Computed values

At the PBEsol level, NiTi2 (I4/mmm, #139) (-1.2% (001) biaxial strain) shows a lowest optical phonon at the zone centre (negative if imaginary) of 183.0 cm⁻¹.
According to HSE06, W2Ca3As6 (I4/mmm, #139) has a computed band gap of 0.0 eV.
According to r2SCAN, CaSrSTe (R3m) has a static dielectric constant of 11.
At the rVV10 level, WTi (Imma, #74) shows a density of states within about 0.2 eV of the Fermi level of 1.223 states/eV per atom and a mean Fermi velocity of 3.336 10⁵ m/s.
According to AM05, Na2Be2AsP (Imma) (remark: doubtful: it includes the strain energy of another functional's geometry) has an energy of mixing from NaBeP and NaBeAs in the P4/nmm structure of 1.123 meV/atom.
At the PET-OMAD-S (machine-learned potential) level, SrGe2Br5Cl (Cm) shows a formation energy of -1.2 eV/atom.
According to r2SCAN, ZrSrO2Te (P4mm, #99) has a density of 5.220 g/cm³, a mean distance to the nearest neighbour of 2.329 Å, a lattice constant a of 4.073 Å, a lattice constant c of 6.492 Å and a mean distance from the Te site to its first shell of neighbours of 2.778 Å.
According to LDA, Al7N4Sb3 (R3m, #160) has a computed band gap of 0.0 eV.
According to r2SCAN, Mn2Ge (P6_3/mmc, #194) (shear strain of +3% between the [0001] and [11-20] directions) has a mean distance to the nearest neighbour of 2.515 Å, a shortest distance from Ge to its first shell of neighbours of 2.451 Å and a longest distance from Ge to its first shell of neighbours of 2.815 Å.
According to PBEsol, anti-K2NiF4-type Bi2Ba4O has a volume of 36 Å³/atom.
According to HSE06, Pb4SSe2Te (R3m, #160) (under 3 GPa pressure) has a volume of 28 Å³/atom.
At the LDA level, InNaCs2Cl6 (Fm-3m, #225) (remark: doubtful: it includes the strain energy of another functional's geometry) shows a formation energy of -1.9 eV/atom.
According to PET-OMat-S (machine-learned potential), Pb2Mg2SeTe3 (P-4m2, #115) has a volume of 39 Å³/atom.
According to PBEsol, Al2Ag2STeSe2 (C2, #5) (-0.5% (001) biaxial strain) has a lowest optical phonon at the zone centre (negative if imaginary) of 26.76 cm⁻¹.
According to PBEsol, Ir2ZnTi (P4/mmm, #123) has a density of 14.87 g/cm³, a mean distance to the nearest neighbour of 2.632 Å, a mean distance from Ir to its 12 nearest neighbours of 2.724 Å and a mean distance from Zn to its 12 nearest neighbours of 2.724 Å.
According to PBEsol, Pt2LaSi2 (I4/mmm, #139) has a volume of 18 Å³/atom.
According to GFN1-xTB (tight binding), Pd7In (I4/mmm) (+3% uniaxial strain along [100], other dimensions held) (remark: without LO-TO splitting) has a highest zone-center phonon frequency of 175 cm-1.
At the HSE06 level, SrHfO3 (R-3c) shows a computed smallest direct gap of 5.807 eV. As measured, SrHfO3 (Pnma) has a band gap of 6.1 eV (film, spectroscopic ellipsometry).
According to r2SCAN, Sn2Ni5Ru (I4/mmm, #139) has a density of 9.949 g/cm³, a mean distance to the nearest neighbour of 2.648 Å, a lattice constant a of 5.296 Å, a lattice constant c of 7.522 Å and a mean distance from the Ru site to its 12 nearest neighbours of 2.652 Å.
According to LDA, ordered Sc0.5Al0.5N (P3m1, #156) has a volume of 12 Å³/atom.
According to rVV10, AlAgP2Se5S (P1, #1) has a shear modulus (Hill average) of 15.06 GPa, a Young's modulus (Hill average) of 39.00 GPa and a Poisson's ratio (Hill average) of 0.295.
At the PBEsol level, BeRb2O2 (Ibam, #72) shows a hole mass (harmonic mean over directions) of 2.576 m_e, a shear modulus (Hill average) of 13.29 GPa, a Young's modulus (Hill average) of 34.33 GPa, a Poisson's ratio (Hill average) of 0.292 and a longitudinal speed of sound in a polycrystal of 3.290 km/s.
According to SevenNet-l3i5 (machine-learned potential), Mo2Ti3Mn (R-3m) has a formation energy of 0.0 eV/atom.
At the PET-OMat-S (machine-learned potential) level, zinc-blende CdS (F-43m) (+0.5% uniaxial strain along [001]) shows an energy relative to the unstrained cell of 0.079 meV/atom and a uniaxial stress, positive in tension of 0.174 GPa.
At the PBEsol level, HgZnSe2 (P3m1) shows a bulk modulus of 56 GPa.
According to PBEsol+DMFT, Ni2CoFe (P4/mmm, #123) (+2% (001) biaxial strain) has a largest lasting moment of a d shell in the paramagnet of 2.431 μB and a largest instantaneous moment of a d shell of 2.693 μB.
According to HSE06, IrCaNaH6 (F-43m, #216) (remark: without LO-TO splitting) has a highest zone-center phonon frequency of 2097 cm-1.
At the r2SCAN level, Zn2Ba2OSe2F2 (I4/mmm, #139) shows a volume of 19 Å³/atom.
At the PBEsol level, GeO2 (Pbca, #61) shows a computed band gap of 2.0 eV. Measurements on GeO2 (amorphous) find an optical gap of 5.6 eV (absorption edge, fused glass).
According to BEEF-vdW, TaMoCuPt (Pmmm) has a volume of 15 Å³/atom.
According to PET-MAD-S 1.6 (machine-learned potential), InPtZr6 (Pm-3, #200) has a longitudinal speed of sound in a polycrystal of 4.280 km/s, a transverse speed of sound in a polycrystal of 2.193 km/s and an elastic Debye temperature of 263.6 K.
According to HSE06, CdZn2MgTe2Se2 (Pm, #6) has a mean distance from Te to its 4 nearest neighbours of 2.709 Å.